DFT results

anti-K2NiF4-type Ca4As2O by HSE → calculated smallest direct gap 2.189 eV
cesium lead iodide (CsPbI3) (space group I4/mcm, no. 140), S substitutional on I (S_I) (4-fold site), x_S = 16.7% by GGA-PBE → lattice constant a 8.504 Å, lattice constant c 12.91 Å, mean distance from the doped site to its 2 nearest neighbours 2.642 Å, change in volume per atom -8.421 %
InGa2As3(010) (space group Imm2, no. 44), 12.5 Å thick film by HSE03 → electron affinity 3.97 eV
tungsten trioxide (WO3) (space group P4/nmm, no. 129), neutral H interstitial defect (H_i), tungsten-rich, 32 atoms/cell by SCAN (remark: doubtful: it includes the strain energy of another functional's geometry) → formation energy 2.29 eV
Ti3Co4Al5 (space group Pm, no. 6), neutral Al on the Ti site (Al_Ti) (site 2 of 3), 24-atom supercell, referenced to the pure elements by MACE-MPA-0 (machine-learned potential) → formation energy 0.53 eV
C15b Laves phase MgCu4Sn, In substitutional on Mg (In_Mg), 1 in every 4 substituted by GGA-PBEsol → substitution energy 0.80 eV
LaRh3B (space group Pm-3m, no. 221), P substitutional on B (P_B), 1 in every 8 substituted by AM05 (remark: doubtful: it includes the strain energy of another functional's geometry) → substitution energy -0.42 eV
Na4MoWO8 (space group F-43m, no. 216) by GGA-PBEsol → bulk modulus 56 GPa
ScVBr6 (space group P-31m), Ti substituting for Sc, 1 in 6 by r²SCAN → net spin moment of the cell 13 μB, largest spin moment on one atom 2.034 μB
europium telluride (EuTe) (space group Fm-3m, no. 225) by PET-OMat-S (machine-learned potential) → volume 35.2 Å³/atom; vs experiment: volume 35.68 Å³/atom (diffraction)
Mo6AlPt (space group Pm-3, no. 200) by GGA-PBEsol → bulk modulus 267 GPa
LiSrN (space group P4_2/mmc, no. 131) by GGA-PBE → shear modulus (Hill average) 28.21 GPa, Young's modulus (Hill average) 72.13 GPa, elastic constant C11 109.6 GPa, elastic constant C12 22.29 GPa, elastic constant C13 29.37 GPa, elastic constant C33 107.2 GPa